Computed values

Q: What does vdW-DF give for tetragonal Fe3N2 [I4/mmm] (antiferromagnetic order between adjacent (100) planes)?
A: The net magnetic moment μ is 0.00 Bohr magnetons per atom.

Task: estimate the PET-MAD-S 1.6 (machine-learned potential) result for tetragonal Ti3Ru2Cu [P4/mmm] (uniaxially strained by +1.6% along [001]).
Answer: E_strain 1.481 meV per atom and σ (uniaxial, tension positive) 2.066 GPa

Q: What does GFN1-xTB (tight binding) give for monoclinic CaGa4O7 [C2/c] (uniaxially strained by +0.5% along [010])?
A: The E_strain is 0.115 meV per atom and the σ (uniaxial, tension positive) is 0.545 GPa.

Task: estimate the PBEsol result for hexagonal Hf2CAs [P63/mmc].
Answer: electronic DOS in a window of about ±0.2 eV centered on the Fermi energy 0.567 states/eV per atom, shear modulus (VRH average) 98.29 GPa, polycrystalline Young's modulus (Hill) 249.7 GPa, stiffness matrix element C11 258.9 GPa, stiffness matrix element C12 115.5 GPa and stiffness matrix element C13 145.5 GPa

Task: estimate the DD-PBE0 result for C26H18Se2 [P-1] (at 0.5 GPa).
Answer: calculated smallest direct gap 3.487 eV

Q: What does PET-OMat-S (machine-learned potential) give for hexagonal HfMnC [P-62m] (under biaxial strain of -2.4% in the (0001) plane)?
A: The V/N is 10.9 Å³/atom.

Q: What does GFN1-xTB (tight binding) give for Ir7Ga [Fm-3m]?
A: The softest optical mode frequency at q = 0 (negative if unstable) is 70.85 cm^-1.

Q: What does PET-MAD-S 1.6 (machine-learned potential) give for rhombohedral CsIH6 [R-3m]?
A: The softest optical mode frequency at q = 0 (negative if unstable) is -117.6 cm^-1.

Task: estimate the PET-OMat-S (machine-learned potential) result for trigonal Mn3Ni2Cu [P3m1] (remark: without LO-TO splitting).
Answer: ω_max(Γ) 334 cm^-1

Q: What does r²SCAN give for tetragonal FeIr6Cu [P4/mmm]?
A: The net magnetic moment μ is 0.58 Bohr magnetons per atom.

Task: estimate the PBEsol result for tetragonal Co3AlS4 [I-42m].
Answer: heat of formation -0.50 eV per atom

Q: What does PBEsol give for BiNi2GaO6 [R3]?
A: The heat of formation is -1.12 eV per atom.

Task: estimate the r²SCAN result for orthorhombic Hg3PbS2Se2 [Cmm2].
Answer: V/N 28.8 Å³/atom

Q: What does r²SCAN give for orthorhombic InAl2B2BiSb4 [Imm2]?
A: The unit cell dimension a is 4.123 angstrom, the b-axis lattice constant is 21.45 angstrom, the c is 5.837 angstrom, the calculated density is 5.704 g/cm³, the mean distance to the closest neighbouring atom is 2.467 angstrom and the minimum distance from Bi to its nearest neighbors is 2.699 angstrom.

Task: estimate the PBEsol result for FeAg2CuO4 [P2/m] (+2.25% shear strain between [010] and [001]).
Answer: electronic DOS in a window of about ±0.2 eV centered on the Fermi energy 0.488 states/eV per atom, near-EF spin polarization -52.60 %, highest spin magnetic moment among all atomic sites 1.471 Bohr magnetons, E_strain 0.412 meV per atom and stress in shear 0.499 GPa

Task: estimate the v2-sregTM result for tetragonal AgCuBi2O2S2 [P-4m2].
Answer: lowest photon energy hν with α ≥ 10 μm⁻¹ 1.858 eV, optical reflectance for 589 nm light 36.41 %, n at 589 nm 3.848, optical extinction coefficient at a wavelength of 589 nm 0.838, n at 193 nm 2.158 and optical extinction coefficient at a wavelength of 193 nm 2.232

Task: estimate the HSE06 result for BaLa2O4 [Fd-3m].
Answer: V/N 20.4 Å³/atom

Task: estimate the MS0 result for Ti2IrGe2 [P4/mbm].
Answer: electronic DOS in a window of about ±0.2 eV centered on the Fermi energy 0.517 states/eV per atom

Q: What does r²SCAN give for tetragonal Fe3Pt12Cu [P4/mmm] (remark: not the ground state)?
A: The calculated density is 18.27 g/cm³, the mean distance to the closest neighbouring atom is 2.722 angstrom, the unit cell dimension a is 3.889 angstrom, the c is 15.46 angstrom and the mean distance between the iron site and the 12 closest atoms is 2.744 angstrom.

Task: estimate the r²SCAN result for monoclinic Ca3MgC6 [Pm].
Answer: V/N 15.8 Å³/atom

Experimentally, CdSe0.8Te0.2 (alloy, P63mc) has a band gap of 1.56 eV (film, optical absorption).
Q: What does PBEsol give for rhombohedral Cd5Se4Te [R3m]?
A: The calculated E_gap is 0.00 eV.

Task: estimate the PBEsol result for rhombohedral LiCo2IO6 [R3] (under biaxial strain of +0.75% in the (10-10) plane).
Answer: V/N 9.7 Å³/atom

Q: What does PBEsol+DMFT give for trigonal HfVS2Se2 [P-3m1] (lattice fixed to that of HfTaS2Se2)?
A: The highest long-lived on-site d-electron moment in the paramagnetic (PM) phase is 0.921 Bohr magnetons, the instantaneous d-shell moment (maximum over sites) is 1.984 Bohr magnetons and the quasiparticle mass enhancement is 1.903.

Task: estimate the r²SCAN result for tetragonal NiPtAl2 [P4/mmm].
Answer: electronic DOS in a window of about ±0.2 eV centered on the Fermi energy 0.401 states/eV per atom and average Fermi velocity 6.789 10⁵ m/s